{"formula": "AgInTeS", "sg": "I2_12_12_1", "xc": "MS2", "remark": "doubtful: it includes the strain energy of another functional's geometry", "formation enthalpy [eV per atom]": -0.30}
{"formula": "RbSeO2F", "sg": "P2_1/m", "xc": "DFT-PBEsol", "average volume per atom [A^3/atom]": 20.0}
{"formula": "Hf3NbRu3Co", "sg": "Amm2", "xc": "DFT-PBEsol", "magnetic moment [μB per atom]": 0.17}
{"formula": "Li2BaSiO4", "sg": "I-42m", "case": "+2% (100) biaxial strain", "xc": "PBEsol+D3(BJ)", "average volume per atom [A^3/atom]": 12.2, "experiment": "unstrained Li2BaSiO4 (P63cm): volume = 12.55 Å³/atom (298 K, diffraction)"}
{"formula": "Pt5Al6", "sg": "Immm", "case": "on the lattice of Ni5Al6", "xc": "DFT-r2SCAN", "computed band gap [eV]": 0.00}
{"formula": "PtReS4", "sg": "C2/m", "xc": "r²SCAN+rVV10", "mean distance between the rhenium site and the 6 closest atoms [Å]": 2.388}
{"formula": "Zn2Si2P3As", "sg": "C2", "xc": "DFT-PBEsol", "average volume per atom [A^3/atom]": 19.3}
{"formula": "In2Al3PAs4", "sg": "Imm2", "xc": "DFT-r2SCAN", "average volume per atom [A^3/atom]": 24.4}
{"formula": "NaAgCdSeS", "sg": "P3m1", "case": "+3% uniaxial deformation along [1-100]", "xc": "DFT-PBEsol", "total energy per atom referenced to zero strain [meV/atom]": 2.767, "stress along the uniaxial loading direction (positive for tension) [GPa]": 1.459}
{"formula": "Cs2TlAlCl6", "sg": "Fm-3m", "case": "-1.5% biaxial strain in the (111) plane", "xc": "DD-PBE0", "computed band gap [eV]": 5.95}
{"formula": "C6H12", "sg": "P2_1/c", "xc": "HSE06+D3", "average volume per atom [A^3/atom]": 7.6, "experiment": "volume = 8.02 Å³/atom (110 K, diffraction)"}
{"formula": "KTlCl4", "sg": "I41/a", "case": "+4.5% biaxial strain in the (100) plane", "xc": "DFT-PBEsol", "average volume per atom [A^3/atom]": 31.5, "experiment": "unstrained KTlCl4 (I41/a): volume = 30.33 Å³/atom (diffraction)"}
{"formula": "InGaSe2", "sg": "P3m1", "xc": "MACE-MPA-0+D3(BJ) (machine-learned potential)", "average volume per atom [A^3/atom]": 27.3}
{"formula": "La4RhAu2In", "sg": "R-3m", "xc": "DFT-PBEsol", "formation enthalpy [eV per atom]": -0.67}
{"formula": "Sc4AgZn2Al", "sg": "C2/m", "case": "ordered, space group C2/m", "xc": "PET-MAD-S 1.6 (machine-learned potential)", "average volume per atom [A^3/atom]": 19.2}
{"formula": "V2Ni", "sg": "I4/mmm", "xc": "DFT-PBEsol", "mean density of states in a window of roughly ±0.2 eV centred on EF [states/eV per atom]": 1.776, "average band velocity magnitude at EF [10⁵ m/s]": 1.990}
{"formula": "FeCo3Zn4", "sg": "P4/mmm", "xc": "OFR2", "mean density of states in a window of roughly ±0.2 eV centred on EF [states/eV per atom]": 0.625, "electron spin polarization in an energy window around EF [%]": -56.27, "maximum site-projected spin moment [μ_B]": 2.448}
{"formula": "MgCdSnPbS4", "sg": "I-4", "xc": "DFT-PBEsol", "average volume per atom [A^3/atom]": 28.4}
{"formula": "Ti8V", "sg": "I4/mmm", "xc": "DFT-r2SCAN", "remark": "doubtful: it includes the strain energy of another functional's geometry", "formation enthalpy [eV per atom]": 0.14}
{"formula": "Ti5GeSi2", "sg": "I4/mcm", "xc": "AM05", "computed band gap [eV]": 0.00}
{"formula": "Li4RhO4", "sg": "I4/m", "xc": "DFT-r2SCAN", "arithmetic mean of the Voigt and Reuss shear moduli [GPa]": 28.65, "Young's modulus E in the Hill approximation [GPa]": 75.54, "elastic stiffness constant C11 [GPa]": 90.93, "elastic stiffness constant C12 [GPa]": 47.72, "elastic stiffness constant C13 [GPa]": 62.82, "elastic stiffness constant C33 [GPa]": 102.9}
{"formula": "PbSbSe2I", "sg": "C2/m", "case": "1.5 GPa", "xc": "PET-MAD-S 1.6+D3(BJ) (machine-learned potential)", "average volume per atom [A^3/atom]": 31.1}
{"formula": "YFe2GeP", "sg": "I4mm", "xc": "DFT (LDA)", "mean density of states in a window of roughly ±0.2 eV centred on EF [states/eV per atom]": 0.569}
{"formula": "ScGaAl2N4", "sg": "C2/m", "xc": "RPA@r²SCAN", "formation enthalpy [eV per atom]": -1.23}